Simulation summary

When AgGaSSe (No. 6) (biaxial ε_∥ = -1.5%, (010) plane) is calculated with LDA (remark: doubtful), the density of states within about 0.2 eV of the Fermi energy is 0.348 states/eV per atom. We ran PET-MAD-S 1.6 (machine-learned potential) on NbSi₄TiW₂ (No. 25) and found that its volume per atom is 14.9 Å^3/atom. We ran r²SCAN on MoCoNiSi6 (Imm2) and found that its density of states within about 0.2 eV of the Fermi energy is 0.251 states/eV per atom. When AlGa₂Sb₃ (No. 44) (ε_[100] = -3%, uniaxial) is calculated with GGA-PBEsol, the longest center-to-vertex distance in the Al coordination polyhedron is 2.669 Å and the average lateral strain is 0.725 %. We ran r²SCAN on ordered W₀.₈Mo₀.₂C (No. 8) (uniaxially strained by -3% along [010], zero transverse strain) and found that its density of states within about 0.2 eV of the Fermi energy is 0.142 states/eV per atom and its σ (uniaxial, tension positive) is -23.94 GPa. We ran GGA-PBE on GaAl3N4 (R-3m) (+1.5% biaxial strain in the (11-20) plane, other dimensions held) and found that its avg. NN distance r_NN is 2.066 Å, its smallest first-neighbour distance of aluminum is 2.053 Å and its longest center-to-vertex distance in the Al coordination polyhedron is 2.085 Å. We ran r2SCAN+SOC on In (I4/mmm) and found that its computed bandgap energy is 0.00 eV. Experimentally, In (I4/mmm) has a band gap of 0 eV (a metal, no gap). When LiNaTa2O6 (R3) is calculated with GGA-PBEsol (remark: doubtful), the electron effective mass is 0.85 m₀.